Crystal & Symmetry & System & Functional & Remark & Result & observed \\
\hline
MgPt$_8$ (110) surface & No. 139 & 11.7 Å film & hybrid DFT (HSE06) & - & density of states within about 0.2 eV of the Fermi level 0.678 states/eV per atom & - \\
Y$_2$CF$_2$ (11$\bar{2}$0) surface & No. 164 & 9.1 Å film & hybrid DFT (HSE06) & - & electron affinity 1.65 eV & - \\
ordered Mg$_{0.2}$Cd$_{0.8}$O (001) surface & No. 87 & 9.2 Å film & r2SCAN+D3(BJ) & doubtful: it includes the strain energy of another functional's geometry & surface energy 1.02 J/m² & - \\
SrPdGa4 & Cmcm & - & r2SCAN+SOC & - & volume 19.6 Å³ per atom & - \\
Co$_2$PtNi$_2$Al$_5$ & - & slab model of the (101) surface, about 8 Å thick (on the ordered crystal's own axes), with Fe for the outermost Al & DFT (PBEsol) & - & density of states within about 0.2 eV of the Fermi level 0.746 states/eV per atom; spin polarisation near the Fermi level -27.43 %; largest spin moment on one atom 3.015 μB & - \\
CaPb$_2$Te$_3$ (11$\bar{2}$0) surface & No. 164 & 11.3 Å film & DFT (PBEsol) & - & surface energy 0.51 J/m² & - \\
Ag$_2$HgGeSeTe$_3$ (010) surface & No. 8 & 13.3 Å film & hybrid DFT (HSE06) & doubtful: it includes the strain energy of another functional's geometry & surface energy 0.28 J/m² & - \\
rock salt PuBi & - & - & HISS & not the ground state & density of states within about 0.2 eV of the Fermi level 1.149 states/eV per atom; spin polarisation near the Fermi level 77.54 %; largest spin moment on one atom 5.189 μB & ordered moment = 0.5 μB (for Pu) \\
Ti$_3$Nb$_2$Ru$_5$ (110) surface & No. 123 & 4.3 Å film & DFT (PBEsol) & - & work function 4.41 eV & - \\
beta-Nb$_2$C & No. 162 & Rh on the Nb site (RhNb), 1 in 18 & DFT (r2SCAN) & - & substitution energy 1.09 eV & - \\
ordered Mg$_3$In$_{0.5}$Al$_{0.5}$ & No. 123 & - & hybrid DFT (HSE06) & - & density of states within about 0.4 eV of the Fermi level 0.363 states/eV per atom & - \\
Ti6Pt7Al16 & Fm-3m & In substituting for Al (13-fold site), 1 in 16 & DFT (LDA) & - & density of states within about 0.4 eV of the Fermi level 0.347 states/eV per atom & - \\